SrMg3SiN4 (I41/a): theory against experiment

Lattice constant a: calculated: LDA 11.39 Å; r2SCAN 11.52 Å; PBE0 11.5 Å; optB86b-vdW 11.55 Å; revPBE 11.7 Å; B3LYP 11.59 Å; PBEsol 11.51 Å; revTPSS 11.56 Å; HSE06 11.49 Å; vdW-DF3-opt2 11.54 Å; PBE 11.62 Å; MS2 11.5 Å; rev-vdW-DF2 11.56 Å; optB88-vdW 11.58 Å | experiment: 11.495 Å (293 K, diffraction)